DFT results

| Formula | Space group | System | Theory | Result | experimental value |
|---|---|---|---|---|---|
| YC4 | Cmcm | - | r²SCAN | formation energy from the elements -0.16 eV/atom | - |
| monoclinic K2TeI6 | P21/c, no. 14 | - | r2SCAN+rVV10 | mass per unit volume 4.34 g/cm^3; E_hull (compound itself excluded from the hull) -33 meV/atom; cohesive energy per atom 2.31 eV/atom | - |
| CsTlI3 | R-3 | - | r2SCAN+rVV10 | formation energy from the elements -0.99 eV/atom | - |
| orthorhombic KVW2O9 | Cmm2, no. 35 | - | HSE | calculated Eg^dir 3.46 eV | - |
| Tl2WO4 | P-3m1 | - | r2SCAN+rVV10 | magnetic moment 0.00 μB per atom | - |
| BaMg2Ga2N4 | P4/m | temperature: 300 | Boltzmann equation in r2SCAN | directionally averaged lattice thermal conductivity κL at 300 K from the r2SCAN phonon BTE 7.63 W m⁻¹ K⁻¹; smallest principal value of the lattice thermal conductivity tensor at 300 K calculated with the r²SCAN functional 5.29 W m⁻¹ K⁻¹; r2SCAN anisotropy ratio (max/min) of the lattice thermal conductivity κL at 300 K 2.3; r2SCAN average phonon linewidth-to-frequency ratio at 300 K 1.4 %; fraction of the phonon thermal conductivity carried by interband tunneling at 300 K (r2SCAN BTE) 4 % | - |
| monoclinic NbOI2 | C2, no. 5 | - | r2SCAN+rVV10 | me* 0.87 m_0 | - |
| orthorhombic CsKPdSe2 | Pmmn, no. 59 | - | HSE | calculated band gap Eg 1.79 eV | - |
| rhombohedral TlAg2RhF6 | R3, no. 146 | - | r²SCAN | mass per unit volume 7.09 g/cm^3; E_hull (compound itself excluded from the hull) -4 meV/atom; cohesive energy per atom 3.47 eV/atom | - |
| trigonal Pb3Zn17S17 | P3m1, no. 156 | - | GGA-PBEsol | formation energy from the elements -0.73 eV/atom | - |
| monoclinic Zn2Ge2SbP3 | C2, no. 5 | - | HSE | atomic volume 22.0 Å3/atom | - |
| tetragonal BiF4 | I4/mmm, no. 139 | - | r2SCAN+rVV10 | minimum plasma energy over polarizations 0.43 eV; solar absorptance of a flat surface 58 %; plasmonic quality factor −ε1/ε2 at 633 nm 0.00; power reflection coefficient at 633 nm 46 % | - |
| orthorhombic Li6GeSi | Imma, no. 74 | - | r²SCAN | net transport spin polarization along the majority-spin direction 0.0 %; ratio of the highest to the intermediate plasma energy ħω_p 1.2 | - |
| hexagonal K2Si2O5 | P63, no. 173 | - | r2SCAN+rVV10 | atomic volume 16.6 Å3/atom | K2Si2O5 (Cc): volume 15.15 Å³/atom (150 K, diffraction) |
| cubic Pb2Sm2O7 | Fd-3m, no. 227 | - | r²SCAN | atomic volume 14.3 Å3/atom | - |
| L12 Cu3Al | - | - | GGA-PBEsol | formation energy from the elements -0.19 eV/atom | Cu3Al (phase not stated): formation enthalpy -16.8 kcal/mol (298 K) |